Simulation summary

Compound; Symmetry; Case; observed; Theory; Remark; top zone-centre optical mode [cm⁻¹]
orthorhombic ordered Ge0.25Si0.75O2; Immm, #71; (010)-plane biaxial strain: +1.5%; -; r2SCAN; without LO-TO splitting; 908
tetragonal Ge5HfN8; I-4, #82; -; -; PET-OMat-S (machine-learned potential); without LO-TO splitting; 839
Ta2CGe; R-3m; -; -; PET-MAD-S 1.6 (machine-learned potential); without LO-TO splitting; 629
trigonal ordered Si0.5Ge0.5; P3m1, #156; (0001)-plane biaxial strain: +1.5%; Si0.5Ge0.5 (diamond-type random alloy, Fd-3m): highest zone-centre phonon = 490 cm⁻¹ (film, 300 K, Raman scattering); PBEsol; without LO-TO splitting; 465
tetragonal NbP; I4_1md, #109; -; highest zone-centre phonon = 391 cm⁻¹ (single crystal, Raman at room temperature); PBE; without LO-TO splitting; 380
ilmenite SnZnO3; -; (0001)-plane biaxial strain: +0.5%; -; PET-OMat-S (machine-learned potential); without LO-TO splitting; 579
rhombohedral Ga2CaAs2; R-3m, #166; +2% strain along the [11-20] axis, no transverse cell relaxation; -; PBE; without LO-TO splitting; 259
β-InSe; -; (0001)-plane biaxial strain: +1%; unstrained InSe (P63/mmc): highest zone-centre phonon = 227 cm⁻¹ (micro-Raman at room temperature); PBE+D3(BJ); without LO-TO splitting; 220
B4N3P; P-6m2; -; -; PET-MAD-S 1.6+D3(BJ) (machine-learned potential); without LO-TO splitting; 1695
GaYN2; P-4m2; -; -; PBE+D3(BJ); without LO-TO splitting; 599
orthorhombic ordered Si0.125Ge0.875; Amm2, #38; -; -; PBE; without LO-TO splitting; 365
cubic TiPbO3; Pm-3m, #221; -; TiPbO3 (tetragonal perovskite, P4mm): highest zone-centre phonon = 626.8 cm⁻¹ (ceramic, 300 K, unpolarised Raman); MACE-MPA-0 (machine-learned potential); without LO-TO splitting; 458
tetragonal Ni2VRuSi8; P4/mmm, #123; -; -; PET-OMat-S (machine-learned potential); without LO-TO splitting; 424
tetragonal ordered In0.5Al0.5N; I-42d, #122; -; -; PBEsol; without LO-TO splitting; 696
monoclinic InScO3; C2/m, #12; -; -; SevenNet-0 (machine-learned potential); without LO-TO splitting; 621
RuNiAl2; P4/mmm; -; -; PBEsol; without LO-TO splitting; 386
orthorhombic P; Cmce, #64; (010)-plane biaxial strain: +2.4%; unstrained P (orthorhombic A17 black phosphorus, Cmce): highest zone-centre phonon = 467 cm⁻¹ (Raman); PBE+D4; without LO-TO splitting; 444
In2Te3; -; isolated sheet; -; PBE; without LO-TO splitting; 146
1T-HfSe2; -; -; -; rev-vdW-DF2; without LO-TO splitting; 215
tetragonal AlCoAg2; P4/mmm, #123; -; -; EAM (force field); without LO-TO splitting; 288
orthorhombic AlGaCu; Pmmm, #47; -; -; PET-OMAD-S (machine-learned potential); without LO-TO splitting; 333
trigonal Pt2SnS3Se3; P3m1, #156; -; -; PET-OMat-S+D3(BJ) (machine-learned potential); "doubtful: it relaxed to a cell whose proportions differ from the given one's by over 8%; without LO-TO splitting"; 321
BaSrZrPbO6; Pmmm; -; -; PBEsol; without LO-TO splitting; 753
orthorhombic Al7Cu4Ni; Pmmm, #47; -; -; MACE-MPA-0 (machine-learned potential); without LO-TO splitting; 439